Relaxed structures from a DFT study of interstitial Co in HfO2 (Pca21)

They can include metastable forms and reference structures, such as a clean host or a free molecule. Learned potentials proposed many of the starting structures, and made any amorphous part.

A periodic cell (CoHf32O64, charge -3), relaxed in r2SCAN with forces of up to 0.22 eV/Å left:
97
Lattice="10.4923 0 0 5.2462 -10.0601 0 5.2462 0 -10.1175" pbc="T T T"
Hf 10.896 -8.85 -10.054
Hf 18.497 -6.223 -10.083
Hf 10.592 -3.817 -10.081
Hf 15.9 -3.84 -10.105
Hf 8.017 -1.081 -10.076
Hf 13.3 -1.131 -10.113
Hf 15.888 -8.916 -10.018
Hf 13.223 -6.153 -10.004
O 19.789 -9.857 -8.876
O 11.819 -5.231 -8.792
O 17.107 -5.245 -8.819
O 9.24 -4.848 -8.818
O 14.49 -4.781 -8.828
O 6.55 -0.383 -8.776
O 11.947 -0.201 -8.831
O 9.401 -0.06 -8.786
O 5.905 -2.925 -8.252
O 11.203 -2.898 -8.279
O 8.571 -2.255 -8.26
O 13.799 -2.167 -8.262
O 11.153 -7.919 -8.182
O 16.385 -7.91 -8.238
O 8.527 -7.177 -8.242
O 13.761 -6.976 -8.017
Hf 13.003 -8.859 -7.769
Hf 18.219 -8.906 -7.599
Hf 7.663 -3.869 -7.554
Hf 12.946 -3.88 -7.557
Hf 5.059 -1.18 -7.578
Hf 10.295 -6.196 -7.549
Hf 15.552 -6.167 -7.532
Hf 10.357 -1.269 -7.505
O 14.331 -9.877 -6.358
O 9.095 -9.877 -6.344
O 6.448 -5.229 -6.255
O 11.702 -5.222 -6.279
O 9.072 -4.842 -6.293
O 14.339 -4.794 -6.254
O 6.466 -0.19 -6.311
O 11.743 -0.215 -6.342
O 7.187 -7.915 -5.795
O 9.787 -7.193 -5.755
O 12.391 -2.853 -5.772
O 12.432 -7.891 -5.684
O 15.059 -7.181 -5.738
O 7.16 -2.863 -5.744
O 4.55 -2.18 -5.727
O 9.78 -2.182 -5.699
Hf 10.707 -8.869 -5.075
Hf 15.881 -8.918 -5.141
Hf 13.305 -1.178 -5.062
Hf 8.011 -1.138 -5.077
Hf 8.028 -6.219 -5.035
Hf 13.331 -6.232 -5.002
Hf 5.413 -3.874 -4.973
Hf 10.673 -3.879 -5.002
O 9.276 -9.887 -3.847
O 14.5 -9.873 -3.836
O 11.94 -5.218 -3.76
O 9.304 -4.858 -3.779
O 11.849 -0.258 -3.845
O 6.643 -0.188 -3.783
O 6.72 -5.216 -3.729
O 14.584 -4.884 -3.72
O 16.388 -7.905 -3.459
O 8.601 -7.228 -3.301
O 3.317 -2.197 -3.265
O 11.18 -7.891 -3.225
O 13.829 -7.214 -3.16
O 11.181 -2.888 -3.208
O 5.942 -2.839 -3.219
O 8.542 -2.17 -3.242
Hf 7.61 -8.873 -2.625
Hf 12.922 -8.894 -2.494
Hf 10.299 -6.207 -2.507
Hf 12.96 -3.861 -2.473
Hf 7.68 -3.83 -2.462
Hf 5.056 -1.152 -2.525
Hf 10.286 -1.166 -2.549
Hf 5.155 -6.345 -2.363
O 9.076 -9.908 -1.341
O 14.293 -9.908 -1.318
O 6.757 -7.486 -1.269
O 9.066 -4.835 -1.263
O 1.17 -0.216 -1.326
O 6.439 -0.207 -1.25
O 11.673 -5.225 -1.236
O 6.367 -5.05 -1.226
O 3.781 -4.874 -1.212
O 4.496 -2.187 -0.752
O 12.37 -7.884 -0.705
O 9.761 -7.185 -0.707
O 1.892 -2.853 -0.691
O 7.149 -2.818 -0.658
O 9.769 -2.182 -0.714
O 4.459 -7.226 -0.586
Co 8.251 -8.419 -0.292

A periodic cell (CoHf32O64, charge -2, atomic moments summing to 1 μB), relaxed in r2SCAN with forces of up to 0.32 eV/Å left:
97
Lattice="10.4923 0 0 5.2462 -10.0601 0 5.2462 0 -10.1175" pbc="T T T"
Hf 15.993 -8.906 -10.082
Hf 18.523 -6.208 -10.082
Hf 15.896 -3.86 -10.099
Hf 10.606 -3.811 -10.08
Hf 7.982 -1.112 -10.088
Hf 13.317 -1.147 -10.115
Hf 10.874 -8.863 -10.032
Hf 13.222 -6.169 -9.98
O 14.573 -9.938 -8.86
O 19.768 -9.856 -8.867
O 11.921 -0.196 -8.852
O 11.828 -5.219 -8.787
O 17.12 -5.234 -8.824
O 9.241 -4.824 -8.817
O 14.488 -4.797 -8.821
O 6.53 -0.391 -8.759
O 16.421 -7.9 -8.281
O 5.903 -2.922 -8.255
O 11.191 -2.865 -8.269
O 8.564 -2.195 -8.282
O 13.797 -2.167 -8.27
O 11.107 -7.906 -8.17
O 8.528 -7.166 -8.245
O 13.788 -7.027 -8.038
Hf 12.908 -8.857 -7.687
Hf 18.217 -8.898 -7.592
Hf 7.664 -3.852 -7.561
Hf 5.046 -1.185 -7.566
Hf 10.313 -1.199 -7.564
Hf 10.283 -6.177 -7.537
Hf 15.558 -6.18 -7.537
Hf 12.934 -3.865 -7.545
O 14.316 -9.876 -6.369
O 11.722 -0.212 -6.357
O 9.081 -9.878 -6.33
O 6.452 -5.22 -6.264
O 11.69 -5.212 -6.278
O 9.06 -4.834 -6.289
O 14.331 -4.804 -6.257
O 6.45 -0.177 -6.301
O 7.177 -7.911 -5.794
O 7.155 -2.855 -5.755
O 12.399 -2.862 -5.754
O 12.417 -7.884 -5.707
O 9.782 -7.189 -5.745
O 15.057 -7.185 -5.738
O 4.545 -2.184 -5.727
O 9.785 -2.17 -5.748
Hf 10.684 -8.871 -5.053
Hf 15.884 -8.915 -5.133
Hf 8.017 -1.152 -5.076
Hf 13.298 -1.187 -5.06
Hf 8.027 -6.217 -5.033
Hf 13.322 -6.223 -5.005
Hf 5.412 -3.875 -4.984
Hf 10.661 -3.861 -5.012
O 9.277 -9.898 -3.832
O 14.506 -9.878 -3.836
O 11.929 -5.224 -3.758
O 9.301 -4.861 -3.771
O 6.65 -0.195 -3.785
O 11.857 -0.249 -3.847
O 6.711 -5.224 -3.729
O 14.583 -4.889 -3.721
O 5.906 -7.913 -3.425
O 8.609 -7.243 -3.297
O 3.319 -2.2 -3.252
O 8.552 -2.181 -3.255
O 11.192 -7.901 -3.213
O 13.837 -7.214 -3.18
O 5.95 -2.851 -3.217
O 11.183 -2.884 -3.215
Hf 7.625 -8.893 -2.634
Hf 12.954 -8.904 -2.522
Hf 10.298 -6.215 -2.505
Hf 12.952 -3.873 -2.481
Hf 7.688 -3.845 -2.462
Hf 5.059 -1.173 -2.527
Hf 10.291 -1.174 -2.547
Hf 5.156 -6.317 -2.392
O 9.088 -9.905 -1.332
O 14.312 -9.905 -1.31
O 1.18 -0.216 -1.326
O 6.468 -0.21 -1.265
O 6.868 -7.528 -1.211
O 11.674 -5.245 -1.233
O 6.382 -5.074 -1.217
O 3.794 -4.862 -1.216
O 9.064 -4.864 -1.246
O 12.411 -7.889 -0.712
O 9.745 -7.23 -0.686
O 1.883 -2.865 -0.698
O 7.152 -2.822 -0.666
O 4.5 -2.169 -0.728
O 9.77 -2.194 -0.72
O 4.501 -7.213 -0.609
Co 8.227 -8.518 -0.185

A periodic cell (CoHf64O128, charge -3), relaxed in r2SCAN:
193
Lattice="0 10.0601 10.1175 0 10.0601 -10.1175 -10.4923 10.0601 0" pbc="T T T"
O -1.22 10.262 -8.888
O -6.454 15.253 -8.869
O -3.848 14.879 -8.847
O -9.182 19.74 -8.802
O -7.155 17.872 -8.266
O -1.947 12.944 -8.246
Hf -0.183 8.885 -7.591
Hf -2.776 11.216 -7.611
Hf -5.416 13.908 -7.603
Hf -8.062 16.255 -7.574
O -1.402 10.244 -6.339
O -4.035 14.887 -6.325
O -6.661 15.263 -6.332
O -9.259 19.924 -6.329
O -3.312 12.221 -5.778
O -5.94 12.906 -5.815
O -8.569 17.25 -5.761
O -3.351 17.269 -5.811
O -0.702 7.875 -5.744
O -0.7 12.929 -5.742
O -5.96 17.933 -5.717
O -8.558 22.293 -5.713
Hf -2.433 8.89 -5.052
Hf -5.069 11.235 -5.071
Hf -7.707 13.9 -5.071
Hf -7.71 18.977 -5.091
Hf -10.271 21.298 -5.087
Hf -2.448 13.898 -5.048
Hf -10.317 16.246 -5.018
Hf -5.073 16.235 -5.046
O -6.446 10.222 -3.856
O -1.159 5.178 -3.765
O -3.826 9.876 -3.798
O -1.201 10.252 -3.811
O -9.019 14.906 -3.769
O -3.821 14.905 -3.797
O -6.44 15.27 -3.806
O -1.199 15.268 -3.793
O -9.075 19.937 -3.805
O -3.846 19.914 -3.796
O -6.463 20.319 -3.801
O -9.06 24.964 -3.788
O -4.534 12.239 -3.268
O -7.117 12.881 -3.346
O -9.785 17.285 -3.251
O -1.933 17.922 -3.286
O -1.917 7.881 -3.243
O -1.922 12.921 -3.233
O -4.549 17.253 -3.245
O -7.178 17.969 -3.234
O -9.797 22.284 -3.227
O -7.175 22.989 -3.231
Hf -8.114 11.248 -2.64
Hf -2.765 6.18 -2.513
Hf -5.423 8.886 -2.528
Hf -0.173 8.904 -2.549
Hf -2.812 11.239 -2.519
Hf -5.443 13.911 -2.53
Hf -0.165 13.917 -2.527
Hf -8.047 16.283 -2.505
Hf -2.795 16.263 -2.521
Hf -5.433 18.943 -2.542
Hf -8.045 21.301 -2.539
Hf -0.067 3.709 -2.378
O -4.018 9.843 -1.256
O -6.644 10.208 -1.347
O -1.413 10.263 -1.278
O -8.966 12.627 -1.284
O -4.043 14.899 -1.272
O -9.349 15.071 -1.254
O -6.653 15.295 -1.285
O -1.421 15.274 -1.273
O -9.29 19.943 -1.289
O -4.065 19.927 -1.271
O -6.669 20.313 -1.279
O -9.292 24.962 -1.259
O -1.442 5.189 -1.236
O -5.961 7.853 -0.758
O -3.318 7.186 -0.708
O -0.714 7.907 -0.739
O -3.331 12.248 -0.731
O -5.956 12.934 -0.727
O -0.704 12.924 -0.72
O -8.581 17.308 -0.693
O -3.333 17.265 -0.728
O -0.723 17.926 -0.738
O -5.949 17.955 -0.715
O -8.574 22.29 -0.721
O -3.35 22.281 -0.726
O -5.957 22.972 -0.727
O -8.592 27.338 -0.714
O -0.777 2.83 -0.608
Co -7.468 11.707 -0.291
Hf -2.47 3.833 0.016
Hf -5.092 6.202 -0.013
Hf -2.463 8.896 -0.012
Hf -7.693 8.971 0.037
Hf -2.459 13.918 -0.013
Hf -10.365 16.301 0.021
Hf -5.075 16.266 -0.014
Hf -7.693 18.956 -0.003
Hf -2.434 18.968 -0.013
Hf -10.325 21.294 -0.018
Hf -5.076 21.291 -0.013
Hf -7.7 23.977 -0.005
Hf -10.309 26.343 0.009
Hf -5.075 11.213 0.097
Hf -10.08 11.273 0.053
Hf -7.736 13.977 0.108
O -1.192 10.241 1.242
O -9.079 19.937 1.225
O -6.446 20.305 1.246
O -1.238 5.226 1.282
O -3.765 9.862 1.306
O -6.32 10.012 1.336
O -9.156 14.91 1.302
O -3.841 14.902 1.261
O -6.467 15.35 1.272
O -1.224 15.271 1.259
O -3.838 19.922 1.251
O -9.081 24.932 1.266
O -4.525 7.162 1.79
O -1.909 7.86 1.789
O -1.935 12.911 1.78
O -9.777 17.273 1.82
O -4.538 17.258 1.809
O -1.922 17.941 1.801
O -7.172 17.969 1.832
O -9.797 22.288 1.791
O -4.537 22.281 1.798
O -7.155 22.963 1.783
O -9.816 12.201 1.922
O -4.583 12.228 1.875
O -9.832 27.25 1.853
O -7.212 13.155 2.125
Hf -7.963 11.264 2.358
Hf -2.793 6.175 2.519
Hf -0.182 8.876 2.505
Hf -2.792 11.247 2.546
Hf -0.182 13.918 2.517
Hf -8.042 16.266 2.544
Hf -2.788 16.264 2.536
Hf -5.407 18.945 2.521
Hf -8.034 21.286 2.494
Hf -0.19 3.856 2.558
Hf -5.364 8.794 2.612
Hf -5.411 13.968 2.584
O -1.422 10.215 3.75
O -9.267 19.905 3.726
O -1.419 5.216 3.808
O -4.016 9.874 3.817
O -6.629 10.269 3.788
O -9.283 14.912 3.808
O -4.008 14.925 3.819
O -6.629 15.345 3.823
O -1.409 15.273 3.803
O -4.027 19.934 3.781
O -6.652 20.31 3.755
O -9.305 24.932 3.816
O -0.707 7.879 4.327
O -0.74 12.878 4.26
O -8.572 17.26 4.344
O -3.318 17.279 4.334
O -5.925 17.958 4.333
O -8.564 22.279 4.262
O -3.308 12.227 4.369
O -5.886 12.978 4.435
Hf -2.459 8.878 5.049
Hf -7.683 13.911 5.046
Hf -7.677 18.944 5.031
Hf -10.333 21.258 4.958
Hf -5.081 11.239 5.058
Hf -2.403 13.911 5.106
Hf -10.314 16.265 5.077
Hf -5.057 16.276 5.085
O -9.12 19.873 6.245
O -1.225 10.239 6.263
O -3.804 14.897 6.336
O -6.432 15.281 6.338
O -9.818 22.296 6.609
O -7.158 17.93 6.827
O -4.548 12.223 6.881
O -1.891 12.898 6.914
O -9.8 17.246 6.877
O -4.522 17.26 6.878
Hf -0.193 8.897 7.565
Hf -2.799 11.216 7.585
Hf -5.421 13.91 7.583
Hf -8.045 16.286 7.612
O -1.461 10.188 8.78
O -4.058 14.899 8.85
O -6.674 15.265 8.849
O -9.313 19.917 8.775

A periodic cell (CoHf64O128, charge -2, atomic moments summing to 1 μB), relaxed in r2SCAN:
193
Lattice="0 10.0601 10.1175 0 10.0601 -10.1175 -10.4923 10.0601 0" pbc="T T T"
O -1.232 10.265 -8.882
O -3.851 14.902 -8.851
O -6.46 15.28 -8.863
O -9.201 19.73 -8.785
O -1.96 12.955 -8.253
O -7.164 17.934 -8.287
Hf -0.199 8.88 -7.583
Hf -2.784 11.224 -7.607
Hf -5.418 13.918 -7.603
Hf -8.057 16.271 -7.579
O -1.414 10.245 -6.331
O -4.045 14.901 -6.326
O -6.664 15.275 -6.33
O -9.278 19.939 -6.316
O -3.32 12.228 -5.772
O -5.941 12.913 -5.815
O -8.569 17.261 -5.769
O -3.342 17.264 -5.793
O -5.954 17.952 -5.766
O -0.704 7.874 -5.74
O -0.712 12.939 -5.733
O -8.573 22.302 -5.72
Hf -2.441 8.885 -5.053
Hf -5.071 11.241 -5.069
Hf -7.699 13.905 -5.071
Hf -5.083 16.257 -5.056
Hf -7.707 18.974 -5.085
Hf -10.294 21.307 -5.072
Hf -2.46 13.911 -5.046
Hf -10.313 16.248 -5.02
O -6.448 10.22 -3.851
O -1.151 5.174 -3.76
O -3.827 9.872 -3.803
O -1.206 10.252 -3.805
O -9.022 14.896 -3.764
O -3.834 14.904 -3.793
O -6.441 15.269 -3.802
O -1.207 15.274 -3.791
O -9.077 19.938 -3.8
O -3.843 19.919 -3.803
O -6.462 20.317 -3.809
O -9.065 24.963 -3.788
O -7.108 12.869 -3.345
O -4.551 17.259 -3.251
O -1.934 17.926 -3.282
O -7.17 17.959 -3.25
O -1.914 7.881 -3.241
O -4.53 12.231 -3.25
O -1.921 12.924 -3.236
O -9.778 17.278 -3.248
O -9.799 22.286 -3.225
O -7.173 22.988 -3.233
Hf -8.101 11.229 -2.652
Hf -2.766 6.181 -2.511
Hf -5.427 8.875 -2.535
Hf -0.165 8.898 -2.546
Hf -2.788 11.23 -2.547
Hf -5.445 13.911 -2.53
Hf -0.167 13.921 -2.527
Hf -8.04 16.275 -2.498
Hf -2.803 16.265 -2.524
Hf -5.432 18.946 -2.54
Hf -8.045 21.302 -2.536
Hf -0.07 3.736 -2.404
O -4.003 9.848 -1.271
O -6.645 10.218 -1.345
O -1.405 10.261 -1.278
O -4.046 14.886 -1.264
O -6.656 15.264 -1.273
O -1.421 15.28 -1.27
O -9.286 19.942 -1.283
O -4.062 19.93 -1.272
O -6.667 20.312 -1.281
O -9.291 24.963 -1.26
O -1.436 5.194 -1.237
O -8.844 12.598 -1.236
O -9.339 15.049 -1.246
O -3.319 7.194 -0.71
O -5.963 7.875 -0.742
O -0.708 7.904 -0.735
O -3.304 12.243 -0.734
O -5.975 12.888 -0.706
O -0.7 12.93 -0.717
O -8.577 17.301 -0.695
O -3.338 17.263 -0.73
O -5.955 17.946 -0.723
O -0.723 17.93 -0.734
O -8.571 22.293 -0.72
O -3.339 22.285 -0.724
O -5.954 22.979 -0.724
O -8.598 27.331 -0.721
O -0.738 2.839 -0.625
Co -7.495 11.597 -0.169
Hf -2.462 3.838 0.017
Hf -5.087 6.212 -0.007
Hf -7.731 8.94 0.021
Hf -2.443 8.887 -0.013
Hf -4.97 11.226 0.029
Hf -2.446 13.934 -0.003
Hf -10.357 16.293 0.021
Hf -5.076 16.264 -0.008
Hf -7.694 18.957 -0.001
Hf -2.442 18.968 -0.013
Hf -10.321 21.299 -0.014
Hf -5.074 21.296 -0.01
Hf -7.699 23.983 -0.004
Hf -10.316 26.339 0.01
Hf -10.108 11.262 0.077
Hf -7.737 13.954 0.13
O -1.196 10.247 1.245
O -9.079 19.94 1.231
O -6.449 20.31 1.245
O -1.24 5.237 1.282
O -3.787 9.88 1.275
O -6.393 10.192 1.251
O -9.146 14.904 1.305
O -3.835 14.909 1.264
O -6.466 15.333 1.275
O -1.221 15.271 1.261
O -3.842 19.926 1.252
O -9.076 24.942 1.267
O -4.539 7.206 1.8
O -1.913 7.876 1.792
O -4.549 12.241 1.83
O -1.922 12.917 1.787
O -9.779 17.273 1.821
O -4.542 17.259 1.809
O -1.926 17.939 1.801
O -7.172 17.968 1.831
O -9.793 22.293 1.796
O -4.541 22.29 1.797
O -7.157 22.975 1.787
O -9.872 12.203 1.95
O -9.828 27.252 1.853
O -7.197 13.116 2.111
Hf -8.057 11.272 2.44
Hf -2.808 6.197 2.523
Hf -0.177 8.881 2.509
Hf -2.784 11.253 2.546
Hf -0.173 13.923 2.523
Hf -8.042 16.271 2.549
Hf -2.792 16.264 2.54
Hf -5.408 18.95 2.521
Hf -8.034 21.293 2.499
Hf -0.209 3.875 2.57
Hf -5.415 8.871 2.554
Hf -5.407 13.952 2.58
O -9.269 19.913 3.734
O -1.43 5.226 3.808
O -4.03 9.878 3.792
O -1.421 10.223 3.756
O -6.647 10.268 3.769
O -9.288 14.917 3.81
O -4.012 14.921 3.818
O -6.633 15.336 3.822
O -1.408 15.276 3.807
O -4.035 19.94 3.782
O -6.654 20.313 3.759
O -9.292 24.946 3.813
O -0.706 7.885 4.327
O -0.73 12.887 4.274
O -8.573 17.261 4.344
O -3.325 17.277 4.334
O -5.929 17.956 4.335
O -8.566 22.284 4.278
O -3.309 12.23 4.357
O -5.892 12.968 4.427
Hf -2.461 8.88 5.048
Hf -7.677 18.943 5.027
Hf -10.334 21.265 4.971
Hf -5.077 11.238 5.06
Hf -7.682 13.917 5.051
Hf -2.406 13.912 5.104
Hf -10.321 16.27 5.078
Hf -5.061 16.272 5.081
O -9.109 19.886 6.249
O -1.222 10.239 6.27
O -3.802 14.901 6.334
O -6.435 15.28 6.337
O -9.814 22.284 6.654
O -7.159 17.932 6.835
O -4.544 12.226 6.877
O -1.891 12.901 6.909
O -9.799 17.252 6.875
O -4.525 17.259 6.879
Hf -0.198 8.895 7.57
Hf -2.793 11.22 7.587
Hf -5.417 13.912 7.587
Hf -8.047 16.277 7.603
O -1.457 10.193 8.789
O -9.31 19.924 8.777
O -4.054 14.904 8.852
O -6.671 15.276 8.852

A periodic cell (CoHf32O64, charge -2, net moment 1 μB), relaxed in HSE06:
97
Lattice="10.4923 0 0 5.2462 -10.0601 0 5.2462 0 -10.1175" pbc="T T T"
Hf 16.009 -8.907 -10.093
Hf 18.524 -6.202 -10.079
Hf 15.893 -3.868 -10.102
Hf 10.603 -3.806 -10.083
Hf 7.977 -1.114 -10.096
Hf 10.878 -8.859 -10.031
Hf 13.21 -6.177 -9.975
O 14.572 -9.925 -8.881
O 19.764 -9.854 -8.873
O 11.92 -0.194 -8.858
O 11.812 -5.225 -8.79
O 17.111 -5.234 -8.825
O 9.231 -4.816 -8.817
O 14.48 -4.797 -8.825
O 6.525 -0.396 -8.768
O 16.413 -7.904 -8.278
O 11.191 -2.87 -8.268
O 8.56 -2.184 -8.281
O 13.797 -2.161 -8.268
O 8.521 -7.151 -8.239
O 5.897 -2.934 -8.249
O 11.085 -7.935 -8.13
O 13.755 -6.987 -7.996
Hf 12.912 -8.838 -7.671
Hf 18.223 -8.898 -7.599
Hf 7.665 -3.85 -7.563
Hf 5.048 -1.184 -7.566
Hf 10.313 -1.193 -7.578
Hf 10.282 -6.176 -7.534
Hf 15.562 -6.177 -7.537
Hf 12.937 -3.87 -7.548
O 14.327 -9.873 -6.379
O 11.732 -0.217 -6.368
O 9.091 -9.876 -6.334
O 6.462 -5.223 -6.263
O 11.702 -5.216 -6.278
O 9.071 -4.83 -6.287
O 14.346 -4.793 -6.257
O 6.459 -0.176 -6.303
O 7.184 -7.921 -5.795
O 7.155 -2.861 -5.755
O 12.401 -2.872 -5.753
O 9.788 -2.161 -5.752
O 12.421 -7.891 -5.674
O 9.785 -7.177 -5.738
O 15.066 -7.174 -5.731
O 4.55 -2.176 -5.72
Hf 10.68 -8.87 -5.053
Hf 15.883 -8.918 -5.148
Hf 13.296 -1.19 -5.071
Hf 8.014 -1.149 -5.084
Hf 8.025 -6.218 -5.035
Hf 13.327 -6.217 -5.006
Hf 5.412 -3.877 -4.982
Hf 10.657 -3.862 -5.015
O 11.849 -0.246 -3.858
O 9.261 -9.897 -3.836
O 14.497 -9.874 -3.846
O 11.917 -5.231 -3.759
O 9.29 -4.861 -3.768
O 6.638 -0.2 -3.789
O 6.702 -5.23 -3.722
O 14.575 -4.886 -3.719
O 16.399 -7.924 -3.436
O 8.615 -7.249 -3.305
O 3.314 -2.194 -3.252
O 8.55 -2.178 -3.26
O 11.185 -7.913 -3.196
O 13.842 -7.206 -3.167
O 5.948 -2.857 -3.211
O 11.183 -2.889 -3.216
Hf 7.619 -8.899 -2.651
Hf 10.286 -1.175 -2.552
Hf 12.959 -8.907 -2.534
Hf 10.293 -6.217 -2.503
Hf 12.955 -3.878 -2.486
Hf 7.694 -3.846 -2.461
Hf 5.055 -1.17 -2.533
Hf 5.176 -6.328 -2.386
O 9.082 -9.881 -1.337
O 14.311 -9.913 -1.321
O 1.186 -0.213 -1.335
O 6.471 -0.21 -1.27
O 6.878 -7.515 -1.247
O 11.684 -5.252 -1.234
O 6.391 -5.07 -1.211
O 3.807 -4.86 -1.214
O 9.073 -4.872 -1.247
O 12.425 -7.898 -0.703
O 9.737 -7.234 -0.659
O 1.884 -2.876 -0.698
O 7.153 -2.826 -0.664
O 4.501 -2.154 -0.73
O 9.77 -2.194 -0.726
O 4.517 -7.204 -0.586
Co 8.233 -8.547 -0.142
Hf 8.072 -1.146 -0.001

A periodic cell (CoHf32O64, charge +2, net moment 3 μB), relaxed in DD-RSH-CAM with forces of up to 0.11 eV/Å left:
97
Lattice="10.4923 0 0 5.2462 -10.0601 0 5.2462 0 -10.1175" pbc="T T T"
Hf 10.627 -8.86 -10.078
Hf 16.21 -8.883 -10.08
Hf 18.558 -6.159 -10.102
Hf 15.924 -3.852 -10.114
Hf 10.664 -3.83 -10.103
Hf 8.062 -1.311 -10.077
Hf 13.351 -1.211 -10.097
Co 13.632 -8.659 -9.888
O 12.219 -9.97 -8.944
O 14.786 -9.95 -8.914
O 14.534 -4.857 -8.852
O 19.931 -9.944 -8.807
O 11.911 -5.173 -8.839
O 17.159 -5.171 -8.839
O 9.292 -4.831 -8.841
O 12.105 -0.112 -8.836
O 13.792 -7.281 -8.413
O 6.035 -2.751 -8.397
O 11.196 -7.841 -8.263
O 16.531 -7.839 -8.317
O 8.609 -7.213 -8.348
O 11.241 -2.812 -8.345
O 8.617 -2.2 -8.316
O 13.863 -2.218 -8.307
Hf 10.303 -6.193 -7.558
Hf 15.575 -6.209 -7.591
Hf 7.705 -3.857 -7.561
Hf 10.36 -1.191 -7.552
Hf 18.261 -8.844 -7.504
Hf 12.932 -3.841 -7.542
Hf 5.054 -1.242 -7.495
Hf 12.891 -8.784 -7.321
O 9.046 -9.914 -6.267
O 14.29 -9.917 -6.315
O 6.423 -5.221 -6.322
O 11.686 -5.211 -6.303
O 9.049 -4.855 -6.3
O 14.32 -4.862 -6.322
O 11.679 -0.163 -6.322
O 6.405 -0.144 -6.327
O 14.911 -7.282 -5.903
O 7.114 -7.872 -5.764
O 9.717 -7.239 -5.805
O 12.363 -2.853 -5.79
O 7.101 -2.835 -5.817
O 4.485 -2.215 -5.777
O 9.748 -2.203 -5.792
O 12.313 -7.845 -5.649
Hf 15.869 -8.886 -5.072
Hf 10.584 -8.887 -4.989
Hf 8.021 -6.204 -5.026
Hf 13.279 -6.161 -5.013
Hf 5.402 -3.875 -5.034
Hf 10.629 -3.863 -5.024
Hf 8.022 -1.206 -5.034
Hf 13.243 -1.208 -5.024
O 9.233 -9.892 -3.759
O 14.509 -9.879 -3.791
O 6.647 -5.198 -3.784
O 11.88 -5.23 -3.771
O 9.27 -4.87 -3.774
O 14.517 -4.86 -3.788
O 6.63 -0.19 -3.806
O 11.863 -0.195 -3.811
O 5.942 -7.872 -3.309
O 8.587 -7.23 -3.267
O 13.847 -7.211 -3.276
O 5.96 -2.834 -3.267
O 11.206 -2.848 -3.264
O 3.335 -2.192 -3.255
O 8.586 -2.176 -3.272
O 11.178 -7.92 -3.196
Hf 7.642 -8.904 -2.609
Hf 12.973 -8.903 -2.563
Hf 5.078 -6.214 -2.503
Hf 10.316 -6.237 -2.499
Hf 12.934 -3.869 -2.534
Hf 7.694 -3.827 -2.536
Hf 5.07 -1.178 -2.514
Hf 10.329 -1.164 -2.512
O 6.458 -5.163 -1.262
O 3.836 -4.832 -1.264
O 9.1 -4.826 -1.273
O 6.5 -0.212 -1.271
O 1.169 -0.123 -1.266
O 8.989 -9.882 -1.245
O 14.322 -9.864 -1.24
O 11.691 -5.233 -1.245
O 12.487 -7.842 -0.779
O 7.098 -7.738 -0.824
O 1.908 -2.879 -0.763
O 9.736 -7.284 -0.659
O 4.552 -7.177 -0.719
O 7.18 -2.857 -0.723
O 4.542 -2.179 -0.748
O 9.803 -2.186 -0.748
Hf 8.006 -6.006 -0.021

A periodic cell (CoHf32O64, charge -1, net moment 2 μB), relaxed in DD-RSH-CAM with forces of up to 0.11 eV/Å left:
97
Lattice="10.4923 0 0 5.2462 -10.0601 0 5.2462 0 -10.1175" pbc="T T T"
Hf 15.904 -3.869 -10.094
Hf 13.208 -6.305 -10.024
O 14.54 -9.928 -8.915
O 19.78 -9.827 -8.92
O 17.166 -5.227 -8.854
O 9.289 -4.83 -8.887
O 6.655 -0.159 -8.902
O 11.883 -0.206 -8.877
O 11.954 -5.072 -8.847
O 14.543 -4.862 -8.838
O 11.361 -7.544 -8.748
O 16.413 -7.888 -8.34
O 8.606 -7.216 -8.287
O 5.977 -2.852 -8.316
O 11.211 -2.825 -8.309
O 8.572 -2.193 -8.329
O 13.857 -2.142 -8.34
O 13.813 -7.215 -8.242
Hf 18.042 -8.908 -7.59
Hf 15.551 -6.212 -7.575
Hf 10.38 -6.038 -7.607
Hf 7.68 -3.849 -7.581
Hf 13.004 -3.795 -7.58
Hf 10.283 -1.163 -7.604
Hf 5.126 -1.106 -7.556
Hf 12.767 -8.884 -7.48
Co 10.03 -8.499 -7.486
O 8.995 -9.945 -6.356
O 14.327 -9.878 -6.344
O 6.476 -5.246 -6.333
O 11.748 -5.21 -6.316
O 9.124 -4.822 -6.345
O 14.35 -4.838 -6.321
O 11.657 -0.189 -6.345
O 6.599 -0.461 -6.204
O 7.14 -7.901 -5.796
O 9.809 -7.179 -5.801
O 15.054 -7.181 -5.762
O 12.409 -2.866 -5.784
O 4.541 -2.211 -5.783
O 9.804 -2.193 -5.785
O 12.488 -7.923 -5.652
O 7.216 -2.964 -5.731
Hf 10.755 -8.947 -5.076
Hf 15.868 -8.901 -5.07
Hf 8.068 -6.224 -5.085
Hf 5.446 -3.87 -5.052
Hf 13.289 -1.211 -5.051
Hf 13.315 -6.191 -5.032
Hf 10.675 -3.867 -5.036
Hf 8.091 -1.224 -5.034
O 9.297 -9.922 -3.839
O 14.536 -9.908 -3.802
O 6.68 -5.25 -3.784
O 11.918 -5.217 -3.785
O 9.293 -4.87 -3.794
O 14.545 -4.859 -3.791
O 11.899 -0.211 -3.839
O 6.691 -0.2 -3.75
O 5.948 -7.92 -3.282
O 8.6 -7.235 -3.314
O 13.84 -7.206 -3.258
O 11.219 -2.87 -3.263
O 3.342 -2.195 -3.255
O 11.213 -7.885 -3.21
O 5.968 -2.879 -3.25
O 8.603 -2.226 -3.223
Hf 7.727 -8.916 -2.615
Hf 12.942 -8.873 -2.518
Hf 5.092 -6.226 -2.537
Hf 10.301 -6.23 -2.498
Hf 7.71 -3.901 -2.504
Hf 12.951 -3.868 -2.508
Hf 5.097 -1.182 -2.545
Hf 10.324 -1.207 -2.537
O 9.086 -9.887 -1.316
O 14.34 -9.905 -1.305
O 11.691 -5.227 -1.257
O 3.822 -4.871 -1.27
O 1.239 -0.219 -1.321
O 6.461 -0.191 -1.265
O 6.42 -5.221 -1.238
O 9.04 -4.895 -1.239
O 7.178 -7.898 -0.898
O 4.487 -7.249 -0.806
O 12.397 -7.898 -0.707
O 9.748 -7.223 -0.7
O 1.918 -2.873 -0.725
O 7.163 -2.842 -0.737
O 4.534 -2.173 -0.75
O 9.793 -2.195 -0.734
Hf 5.466 -8.887 -0.123
Hf 10.628 -8.916 -0.023
Hf 13.289 -6.222 -0.002
Hf 5.434 -3.816 -0.005
Hf 2.797 -1.167 -0.009
Hf 8.06 -1.169 -0.008
